Simulation summary

GeSi2O6 in C222 (uniaxially strained by +2% along [001]) was studied in LDA, where its theoretical smallest direct gap equals 4.590 eV. Mg2CrMoO8 in Amm2 was studied in PBE+U, where its theoretical smallest direct gap equals 2.753 eV. Within PBE, ordered Mg0.75Zn0.25O in P4/mmm (at 5 GPa) is found to have a theoretical smallest direct gap of 3.493 eV. Within r2SCAN, CsPbIF2 in P4/mmm is found to have a theoretical smallest direct gap of 2.479 eV. A free-standing 2D crystal of WSe2 was studied in SCAN, where its theoretical smallest direct gap equals 1.680 eV. SnSi3C4 in P-43m (-1% biaxial strain in the (111) plane) was studied in PBE0@PBE, where its theoretical smallest direct gap equals 3.121 eV. Within HSE06@PBE, ZrPtS4 in P2/m (uniaxially strained by -1.2% along [010]) is found to have a theoretical smallest direct gap of 1.718 eV. ordered HfSn0.5Ge0.5O4 in Immm was studied in HSE06@PBE, where its theoretical smallest direct gap equals 3.808 eV. InGaSSe in P-6m2 (+1.5% biaxial strain in the (0001) plane, other dimensions held) was studied in optB88-vdW, where its theoretical smallest direct gap equals 0.338 eV. In the lab, HfO2 (phase not stated) shows a smallest direct gap of 5.9 eV. rutile HfO2 was studied in GW (G0W0@LDA), where its theoretical smallest direct gap equals 5.899 eV. In the lab, NiF2 (P42/mnm) shows a band gap of 9.0 eV. Within PBEsol, rutile NiF2 in P4_2/mnm is found to have a theoretical smallest direct gap of 1.147 eV. Within mBJ, Li16Nb2N8O in R-3 is found to have a theoretical smallest direct gap of 4.470 eV. SnZnO2 in P4mm was studied in PBE0, where its theoretical smallest direct gap equals 3.405 eV. When MgZnO2 (alloy, P63mc) is measured, the band gap is 4.5 eV (film). MgZnO2 in Cm (at 3 GPa) was studied in PBEsol, where its theoretical smallest direct gap equals 1.937 eV. Within HSE06@PBE, LiBiSe2 in R-3m is found to have a theoretical smallest direct gap of 1.475 eV. Within HSE06@PBE, ordered HfS1.8Se0.2 in P3m1 is found to have a theoretical smallest direct gap of 2.298 eV. Within WC, a free-standing 2D crystal of SnZr2S6 is found to have a theoretical smallest direct gap of 1.051 eV. In the lab, WSSe (alloy, P63/mmc) shows an optical gap of 1.77 eV (1 layer, micro-photoluminescence peak). WSSe in P-3m1 was studied in PBE0@PBE, where its theoretical smallest direct gap equals 2.896 eV. Within HSE06, ordered Cd0.5Zn0.5Se0.5Te0.5 in P3m1 is found to have a theoretical smallest direct gap of 1.555 eV. Within r2SCAN+D3(BJ), ordered MoS1.25Se0.75 in P3m1 (under biaxial strain of +1% in the (0001) plane) is found to have a theoretical smallest direct gap of 0.637 eV. Measurements on unstrained GaP (F-43m) find a smallest direct gap of 2.74 eV. zinc blende GaP (at the lattice parameters of AlP) was studied in PBE, where its theoretical smallest direct gap equals 1.745 eV. A free-standing 2D crystal of ZrSe2 was studied in PBEsol, where its theoretical smallest direct gap equals 1.055 eV. nitratine (NaNO3) in R-3c (under biaxial strain of -2.4% in the (0001) plane) was studied in PBE+D3, where its theoretical smallest direct gap equals 3.336 eV. As measured, CuI (F-43m) has a band gap of 3.12 eV (γ, zincblende, 0 K, direct). gamma-CuI in F-43m was studied in B3LYP, where its theoretical smallest direct gap equals 3.259 eV.